Compound	Symmetry	System	Functional	Remark	Result	lab value
MgScTi4Co6	I4/mmm	at 5 GPa	GGA-PBEsol	-	net magnetization 0.13 μ_B/atom	-
GaAl3P2Sb2	Amm2, no. 38	-	PET-MAD-S 1.6 (machine-learned potential)	-	V/N 24.6 Å^3/atom	-
SrPdZnAs2	I-4m2	-	HSE	doubtful: it includes the strain energy of another functional's geometry	formation enthalpy -0.74 eV/atom	-
chalcopyrite CuGaS2	I-42d, no. 122	-	HSE	-	electron effective mass m* 0.20 m_0	electron mass = 0.13 m_e (phase-shift-difference)
PbFe2ZrO6	R32, no. 155	-	SevenNet-0 (machine-learned potential)	without LO-TO splitting	maximum zone-center phonon frequency (no LO-TO splitting) 665 cm⁻¹	-
MnC18N5H16O4	P-1, no. 2	+1.5% [001] uniaxial strain	r2SCAN+rVV10	doubtful	hole conductivity effective mass (directional harmonic mean) 1.409 m_0	-
In2Al6N4Sb3As	Cm, no. 8	with the lattice vectors of Ga2Al6N4Sb3As	GGA-PBEsol	-	average DOS within approximately ±0.4 eV of the Fermi level 0.288 states/eV per atom	-
TaNb2Si2	P4/mbm, no. 127	+0.8% (110) biaxial strain	TM	-	average DOS within approximately ±0.2 eV of the Fermi level 0.610 states/eV per atom	-
rock-salt ScSe	Fm-3m	-4.5% biaxial strain in the (111) plane	HSE	-	V/N 19.5 Å^3/atom	unstrained ScSe (Fm-3m): volume = 20.09 Å³/atom (diffraction)
AgCuF6	P312, no. 149	+1.2% [1-100]/[0001] shear strain	r²SCAN	-	average distance from each atom to its closest neighbor 1.902 Å; d_min(Cu–first shell) 1.880 Å; d_max from Cu to its first coordination shell 1.885 Å	-
Y4CSn2	I4/mmm, no. 139	-	r²SCAN	-	V/N 26.1 Å^3/atom	-
Ca2Ni6Cu3Ag	Imm2	-	r²SCAN	-	average DOS within approximately ±0.4 eV of the Fermi level 0.936 states/eV per atom	-
BaTi2SnO6	P4/mmm, no. 123	-	rMS-RPBEl	doubtful	hole conductivity effective mass (directional harmonic mean) 0.854 m_0	-
Y2MnPt4As3	P-4m2, no. 115	with the lattice vectors of Y2MnNi4As3	PBEsol+DMFT	-	highest long-lived on-site d-electron moment in the paramagnetic (PM) phase 3.122 Bohr magnetons; largest instantaneous d-electron local moment 3.355 Bohr magnetons	-
MgIr2O6	P4_2/mnm, no. 136	-	MACE-MPA-0 (machine-learned potential)	-	formation enthalpy -1.33 eV/atom	-
CuMoO4	Cmcm, no. 63	-	GGA-PBEsol	-	formation enthalpy -1.47 eV/atom	CuMoO4 (P-1): formation enthalpy = -225 kcal/mol (298 K)